Simulation summary

HSE06@PBE predicts that HfZr3O8 (space group P-4m2) has a calculated band-gap energy of 6.1 eV. optB88-vdW gives MoReSe4 (space group Pmma, #51) (2 GPa) a N(E) within ~0.4 eV of EF of 0.412 states/eV per atom. LAK gives Nb3AsP2 (space group Cm, #8) a calculated band-gap energy of 0.0 eV. PET-OMAD-S (machine-learned potential) gives Al2Ga3YN6 (space group Cm, #8) a formation enthalpy of -1.0 eV/atom. LDA gives AlInScN3 (space group C2/m, #12) (-2.4% biaxial strain parallel to (100)) a maximum first-shell N–neighbour separation r_max of 2.442 Å and a strain perpendicular to the (100) plane of 2.169 %. Measurements on unstrained MgSO4 (Cmcm) find a volume of 10.96 Å³/atom (4 K, diffraction). PET-MAD-S 1.6 (machine-learned potential) gives MgSO4 (space group Cmcm) (-1% biaxial strain in the (001) plane) a V/N of 11 A^3/atom. r²SCAN gives a two-dimensional structure of GeBiSbSe4 an ionisation energy of 5.7 eV. GGA-PBE gives ordered NiGe0.25Si0.75 (space group Cmc21, #36) a N(E) within ~0.4 eV of EF of 0.299 states/eV per atom. In the lab, unstrained GaN (P63mc) shows a volume of 11.52 Å³/atom (diffraction). vdW-DF2 gives alpha-GaN (+0.75% biaxial strain parallel to (0001)) a V/N of 13 A^3/atom. PBE+D3 gives Ga4Se3S (space group P3m1) (+1% biaxial strain in the (0001) plane) a calculated direct band gap of 0.585 eV. GGA-PBE predicts that SnTiC2 (space group R-3m) (-3.6% biaxial strain in the (0001) plane) has a N(E) within ~0.2 eV of EF of 0.268 states/eV per atom, an avg. Fermi velocity vF of 5.234 10⁵ m/s, a total energy per atom referenced to zero strain of 45.05 meV atom⁻¹ and an average in-plane normal stress (+ tensile, − compressive) of -17.16 GPa. LDA predicts that WSnO5 (space group I4mm, #107) has an electron effective mass of 1.33 mₑ. EAM (force field) predicts that MoTa (space group I41/amd, #141) has a ΔE relative to the Cmmm configuration of 0.279 meV atom⁻¹. PET-OMat-S (machine-learned potential) predicts that MoCaSe2Cl (space group I-4m2, #119) has an incompressibility of 40 GPa. SevenNet-0 (machine-learned potential) gives CsLaTi2O6 (space group P4/mmm) a formation enthalpy of -3.0 eV/atom. SevenNet-0 (machine-learned potential) gives WHfN2 (space group P3m1, #156) a formation enthalpy of -0.8 eV/atom.